DFT results

MgHgO2 (R-3m), Li on Mg's site by the study of a defect (r2SCAN+rVV10, against HSE06's band edges, with one trapped carrier's self-interaction removed) → defect's formation energy in mid-gap, under the growth that favours it 1.47 eV
Sc2Ir3Al9 (C2/c) by DFT-r2SCAN → shear modulus 89 GPa, Young's modulus 222 GPa
Zr2GeO6 (#88) by TASK → calculated excess of the least direct gap over the band gap in TASK 0.05 eV
Zn8P2SeS3Br2 (#1) by DFT-HSE06 → volume 22.2 Å³/atom
LiNiVO4 (#91) by DFT-r2SCAN → bulk modulus 137 GPa
Pt2Nb4N3 (#166) by DFT-r2SCAN → shear modulus 121 GPa, Young's modulus 318 GPa
CsYS2 (#166), gap: HSE06, wavelength: 589, thickness: 500 by r2SCAN+rVV10 with independent particles and HSE06's gap, at 589 nm → refractive index at 589 nm, if that lies below the direct gap 2.25, birefringence at 589 nm, if that lies below the direct gap 0.059
AgBiI4 (#13) by DFT-HSE06 → calculated band gap 2.86 eV [experiment: AgBiI4 (rudorffite, hexagonal setting, R-3m): band gap = 1.72 eV (powder, UV-vis diffuse reflectance)]
AlSF (P42/mmc), (102) surface by DFT-r2SCAN → surface energy 0.84 J/m2
CuW2N3 (#194) by DFT-r2SCAN → shear modulus 111 GPa, Young's modulus 296 GPa
PbCu16Cd8Si8Te7S24 (#8) by r2SCANh → density 4.92 g/cm³
(010)-oriented Cs4Li3AlAs2Te2 surface (#49) by band alignment in G0W0 (on r2SCAN's bands) → ionisation energy by G0W0 2.61 eV, electron affinity by G0W0 at the most stable face -0.24 eV